Simulation summary

defect chalcopyrite Ga2HgSe4 by HSE06 → calculated band gap 1.86 eV [experiment: band gap 1.95 eV]
Ge6Ru7Sc4 (space group Im-3m) by r2SCAN → energy given off on taking up N2 4.72 eV per molecule, mass that the first step takes up as N2 2.6 %
O4Ti2V (space group Fdd2), u: 7.0, double counting: following, kelvin: 600 by r²SCAN+DMFT at 600 K with U = 7 eV → magnetic ions' share of the states at the poorer edge of the gap by DMFT, taken as 0 if there is no gap or a wide band sets it 0.00 %
FeGe2 (space group I4/mcm) by r2SCAN → formation energy 0.10 eV per atom
GeAs2Te4 (space group R-3m), no spin by r²SCAN+rVV10 → volume 28.0 Å³ per atom
pyrochlore O7Ru2Y2(111) slab by r2SCAN (remark: may be polar) → surface energy 1.30 J/m²
N3W2 (space group Cm) by r2SCAN → calculated band gap 0.00 eV
F4Si (space group I-43m) by r2SCAN → volume 15.5 Å³ per atom [experiment: volume 15.83 Å³/atom (diffraction)]
LiBeBO3 (space group P-1) by diffusion Monte Carlo on cohesion (with LDA's fixed nodes) → cohesive energy by diffusion Monte Carlo 5.975 eV per atom
Bi2GdTh (space group R-3m) by r2SCAN → shear strain at the peak stress 20 %, ideal shear strength of the (001) planes along a 5.59 GPa
AsBeNaO4 (space group I-4) by r²SCANh → formation energy -2.10 eV per atom
AsHgP (space group I212121) by HSE06 → calculated band gap 0.00 eV